compound; space group; functional; remark; calculated band gap [eV]; experimental value
Hf2SiN4; Fddd; r²SCAN; -; 1.19; -
Cs₂ErInBr₄Cl₂; P2₁/c; r²SCAN+rVV10; 4f levels left out; 3.52; -
PtTiF₇; Ccce; r²SCAN+rVV10; -; 0.64; -
Sr₄Ru₂TeO₁₂; C2/m; r²SCAN; -; 1.39; -
silicon monosulfide (SiS); Cmcm; HSE06; -; 0.74; -
Ra₂MoO₄; Pnma; r²SCAN; -; 0.47; -
YMgRh₂IrZn; Cmc2₁; r²SCAN; -; 0.00; -
MgZn3O4; Cm; HSE06; -; 3.08; MgZn3O4 (alloy, P63mc): band gap = 3.83 eV (film, optical absorption)
NbP2Se7; Cmce; r²SCAN+rVV10; -; 0.92; -
Co₃AsP; Pnma; r²SCAN+rVV10; -; 0.00; -
Al2B; I4/m; r²SCAN; -; 0.00; -
GeNbO3F; P21/c; HSE06; -; 3.58; -
NiCoScF₇; P2₁/c; r²SCAN+U; -; 3.89; -
YCrS3; Pnma; HSE06; -; 1.34; -
LiCuMn₃Se₄; P4̄3m; HSE06; -; 2.79; -
cesium perchlorate (CsClO₄); P4/nbm; HSE06; -; 7.36; -
Mg₂Cr₂S₅; C2/m; r²SCAN+rVV10; -; 1.67; -
Sc₂O₂(SeO₃); P1̄; HSE06; -; 5.63; -
AsTeO₄Br; P1̄; r²SCAN+rVV10; -; 3.46; -
Ir₂Au₃; Pmmn; r²SCAN; -; 0.00; -
barium oxide (BaO); I4̄3d; DD-r²SCANH with spin-orbit coupling; -; 4.37; BaO (Fm-3m): band gap = 3.8 eV
CoWN₂; Cmcm; r²SCAN; -; 0.00; -
YMn2P2; I4/mmm; HSE06; -; 0.00; -
BaZn₂S₃; P4₂/mnm; r²SCAN; -; 2.41; -
DyV₈O₁₂; Imm2; r²SCAN+U; 4f levels left out; 0.20; -
Fe₆NiRh₄Ga; P4/mmm; r²SCAN; -; 0.00; -
K₉MnGa₄O₁₀(OH)₄F₄; C222; HSE06; -; 1.17; -
Be3SiB2; R-3m; r²SCAN; -; 0.00; -
KAuTe; P6₃/mmc; HSE06 with spin-orbit coupling; -; 0.00; -
K₂Ag₄Te₃; C2/m; HSE06; -; 0.75; -
KYMo₂O₈; Pbcn; HSE06; -; 4.99; -
Al₂SiO₅; Cmcm; HSE06; -; 7.71; Al2SiO5 (Pnma): band gap = 9.1 eV (single crystal, XPS valence edge plus core-level electron energy loss onset)